Simulation summary

formula; symmetry; system; functional; remark; result; measured
ZnSe (zinc selenide); -; -; HSE06@PBE; -; calculated smallest direct gap 2.524 eV; band gap = 2.8 eV (cubic)
La2CoZrO6; P4/mmm; keeping the La2CoTiO6 lattice; PW91+U; -; magnetic moment 0.27 μB/atom; -
TaMo2N3; P-6m2; -; PBE+SOC; -; calculated band gap 0.00 eV; -
MnTe (manganese telluride); Fm-3m; +1.5% biaxial strain parallel to (111); SevenNet-0 (machine-learned potential); not the ground state; volume 24.4 Å³/atom; unstrained MnTe (P63/mmc): volume = 26.62 Å³/atom (diffraction)